{"formula": "ordered GeS₀.₅Se₀.₅", "sg": "Pmn2₁", "xc": "DFT-LDA", "theoretical maximum bandgap in the neighbourhood of the Fermi energy [eV]": 0.749, "theoretical HOMO-LUMO gap [eV]": 0.749, "expt.": "GeS0.5Se0.5 (alloy, Pnma): band gap 1.28 eV (optical absorption)"}
{"formula": "scandium zinc aluminum oxide (ScZnAlO₄)", "sg": "R3m", "case": "(112̄0)-oriented surface, 6.5 Å film", "xc": "GGA-PBE", "ionization potential (IP) [eV]": 5.36}
{"formula": "Ag₃AsS₄ (silver thioarsenate)", "sg": "P4̄3m", "case": "Agᵢ⁰ defect, 32-atom cell, from the pure elements", "xc": "r²SCAN", "formation energy E_f [eV]": 0.77}
{"formula": "MoSeTe", "sg": "R3m", "case": "freestanding sheet, 4 layers", "xc": "DFT-LDA", "cleaving energy [J m⁻²]": 0.32}
{"formula": "intermetallic TaRu", "sg": "R3̄m", "xc": "GGA-PBEsol", "volume [Å³ per atom]": 15.7, "expt.": "TaRu (P4/mmm): volume 15.79 Å³/atom (diffraction)"}
{"formula": "CoNi3Si8", "sg": "Cmmm", "xc": "GGA-PBE", "density of electronic states g(E) within roughly 0.4 eV on either side of the Fermi level [states/eV per atom]": 0.192}
{"formula": "ordered In₀.₄Ga₀.₆N", "sg": "Cm", "case": "V_N⁰ defect (site 3 of 5), 30-atom cell, from the pure elements", "xc": "GGA-PBEsol", "remark": "doubtful: it relaxed to a cell whose proportions differ from the given one's by over 8%", "formation energy E_f [eV]": 1.21}
{"formula": "ordered W₀.₅Mo₀.₅SO", "sg": "Cmmm", "xc": "GGA-PBE", "remark": "doubtful: it includes the strain energy of another functional's geometry", "formation energy from the elements [eV atom⁻¹]": -1.05}